Simulation summary

InAl5P2As4 (P3m1) | HLE17 | calculated band gap 1.55 eV
trigonal Li2MgNi3H9 (P-3m1), +3% biaxial strain parallel to (0001) | N12-SX | calculated band gap 0.00 eV
h-boron nitride (P6_3/mmc), [1-100] axis strained by +1.5%, remaining dimensions unchanged | SCAN | calculated band gap 3.94 eV; vs experiment: unstrained BN (hexagonal, P63/mmc): band gap = 5.96 eV (indirect)
cubic copper(I) phosphide (Pm-3m) | hybrid DFT (HSE06) | calculated band gap 1.44 eV
monoclinic TiZr2S5Se (Cm), -2.25% biaxial strain parallel to (001) | HSE06+D3(BJ) | calculated band gap 0.99 eV
monoclinic Zn2WO4 (C2/c) | BLYP | calculated band gap 1.44 eV
orthorhombic Zr2TiCo3Cu6 (Cmcm) | hybrid DFT (HSE06) | calculated band gap 0.00 eV
rhombohedral PbIn2O4 (R-3m) | r²SCAN+rVV10 | calculated band gap 0.00 eV
cubic SrZn5 (F-43m), fixed SrAg5 cell | MS-PBEl | calculated band gap 0.00 eV
rocksaline MgMoN2, [11-20]–[0001] shear strain: +1.5% | DFT (r2SCAN) | calculated band gap 0.85 eV
CuAl8 (I4/mmm), on the lattice of NbAl8 | DFT (r2SCAN) | calculated band gap 0.00 eV
rhombohedral Sn5GeN8 (R-3m) | AK13 | calculated band gap 0.83 eV
rhombohedral GaSiP (R3m) | BLYP | calculated band gap 1.02 eV
orthorhombic Nb3Ru5Ni4 (Pmmm), -1% biaxial strain parallel to (100) | AM05 | calculated band gap 0.00 eV
rhombohedral Ga4Sb3As7 (R3), fixed Ga4Al3As7 cell | MS0 | calculated band gap 0.00 eV
PtTe2 (P-3m1), +2% biaxial strain in the (0001) plane | hybrid DFT (HSE06) | calculated band gap 0.00 eV; vs experiment: PtTe2 (1T monolayer, P-3m1): band gap = 0.51 eV (monolayer, film, scanning tunneling spectroscopy)
rhombohedral Co3Ni4 (R3), [1-100]–[0001] shear strain: +1.5% | WC | calculated band gap 0.00 eV
monoclinic BiTeSe3 (P2_1/m) | DFT-LDA | calculated band gap 0.00 eV
tetragonal Li10SiP2Se12 (P4_2mc), -0.5% strain applied along the [100] axis | HISS | calculated band gap 2.87 eV
hexagonal KSrCO3F (P-6m2) | B3LYP | calculated band gap 6.19 eV; vs experiment: optical gap = 6.36 eV (single crystal, UV transmission cut-off wavelength)
tetragonal Ru2NiAl (P4/mmm) | optPBE-vdW | calculated band gap 0.00 eV
tetragonal tricalcium aluminate (I4/mmm) | hybrid DFT (HSE06) | calculated band gap 4.21 eV
triclinic C10H6Se2 (P-1) | M05-2X | calculated band gap 5.43 eV
monoclinic Nb2Mo2Cr6CoNi (P2/m) | hybrid DFT (HSE06) | calculated band gap 0.00 eV
cubic antiperovskite Ca3GeO (Pm-3m), under an applied pressure of 2 GPa | WC | calculated band gap 0.00 eV; vs experiment: Ca3GeO (Imma): optical gap = 0.8 eV (from a Tauc plot for a direct gap, at room temperature, by diffuse reflectance, on a pressed powder)
orthorhombic Na2H11PO8 (Pmn2_1), -1.5% strain applied along the [100] axis | r²SCAN+D3(BJ) | calculated band gap 6.07 eV
monoclinic Sb2STe2 (P2/m) | r²SCANh | calculated band gap 0.48 eV
cubic YAgCuPb (F-43m) | optPBE-vdW | calculated band gap 0.00 eV
trigonal Ni5Cu4In2Sb (P3m1) | revTPSS | calculated band gap 0.00 eV
tetragonal triuranium silicide, +2.4% biaxial strain parallel to (100) | DFT (PBEsol) | calculated band gap 0.00 eV; vs experiment: unstrained U3Si (I4/mcm): band gap = 0 eV (metallic, no gap)
Mg4NiO5 (C2/m), spins up-up-down | DD-RSH-CAM | calculated band gap 7.36 eV
tetragonal boron antimonide (P4_2/mnm), [110]–[001] shear strain: +2.4% | SOGGA11-X | calculated band gap 2.76 eV